{"compound": "Cs2ZrBr3I3", "space_group": "R3m, no. 160", "system": "(0001) plane strained biaxially by +3%", "method": "TPSS", "calculated minimum direct band gap [eV]": 2.291}
{"compound": "B20 NiSi", "space_group": "P2_13, no. 198", "system": "uniaxially strained by +2.4% along [001]", "lab value": "unstrained NiSi (Pnma): volume = 12.15 Å³/atom (diffraction)", "method": "PET-OMat-S (machine-learned potential)", "mean atomic volume [A^3/atom]": 11.5}
{"compound": "cubic perovskite BaRuO3", "space_group": "Pm-3m", "lab value": "BaRuO3 (R-3m): volume = 13.78 Å³/atom (diffraction)", "method": "GGA-PBE", "mean atomic volume [A^3/atom]": 13.2}
{"compound": "Mg2SnBr6", "system": "sheet", "method": "HSE03", "E_vac − E_VBM [eV]": 6.67}
{"compound": "IrWO5", "space_group": "Amm2", "method": "GGA-PBEsol", "unit cell dimension a [Å]": 3.754, "length of lattice vector b [Å]": 3.911, "c [Å]": 12.31, "mass density [g/cc]": 8.382, "mean nearest-neighbour (NN) spacing [Å]": 1.885}
{"compound": "simple cubic Sb", "system": "R-3m before relaxation", "lab value": "Sb (R-3m): bulk modulus = 38.3 GPa (298 K, isothermal)", "method": "r2SCAN+D4", "compression modulus [GPa]": 65}
{"compound": "zinc-blende InP", "system": "strained +3.6% in shear between [110] and [001]", "method": "GGA-PBEsol", "strain-induced change in total energy [meV/atom]": 4.447, "shear stress [GPa]": 1.559}
{"compound": "CuZr", "space_group": "Cm", "method": "GGA-PBE", "E_form [eV per atom]": -0.15}
{"compound": "Bi2Te2S", "system": "sheet, +3.6% uniaxial strain along a shortest lattice vector, other dimensions held", "method": "PW91", "calculated band-gap energy [eV]": 0.77}
{"compound": "SrPt5", "space_group": "P6/mmm, no. 191", "system": "same cell size and shape as CaPt5", "method": "GGA-PBEsol", "electronic density of states near the Fermi level (within about 0.2 eV) [states/eV per atom]": 0.573}
{"compound": "KNbO3", "space_group": "P4mm, no. 99", "system": "(001) plane strained biaxially by +2.25%", "lab value": "unstrained KNbO3 (Amm2): electronic permittivity = 4.69, refractive index = 2.21 (single crystal); unstrained KNbO3 (orthorhombic, Amm2): size of the birefringence = 0.1789 (single crystal, at 532 nm)", "method": "GGA-PBE", "average electronic part of the relative permittivity": 6.302, "static refractive index n(0) averaged over directions": 2.510, "birefringence (ne − no)": -0.066}
{"compound": "ZrSiO4", "space_group": "P-4m2", "lab value": "ZrSiO4 (zircon, I41/amd): formation enthalpy = -2033.4 kJ/mol, or -3.5125 eV/atom (298 K)", "method": "GGA-PBE", "remark": "doubtful: it includes the strain energy of another functional's geometry", "E_form [eV per atom]": -2.56}
{"compound": "WSeTe", "system": "2D sheet", "method": "GGA-PBE", "remark": "doubtful", "E_vac − E_VBM [eV]": 4.59}
{"compound": "ordered Si0.5Ge0.25Sn0.25", "space_group": "Cm, no. 8", "system": "(001) plane strained biaxially by -0.5%", "method": "GGA-PBEsol", "largest Ge–ligand distance in the first coordination shell [Å]": 2.643, "perpendicular strain ε⊥ along the (001) normal [%]": 0.204}
{"compound": "Mg6WSeO12", "space_group": "R-3, no. 148", "method": "r²SCAN", "E_form [eV per atom]": -2.48}
{"compound": "TiMoCSi", "space_group": "R3m, no. 160", "method": "PET-MAD-S 1.6 (machine-learned potential)", "c44 [GPa]": 117.2, "Poisson's ratio from the Hill-averaged bulk and shear moduli": 0.265, "polycrystalline longitudinal elastic wave velocity vl [km s⁻¹]": 7.255, "isotropic aggregate VS [km s⁻¹]": 4.100, "elastic Debye temperature θD [K]": 579.5}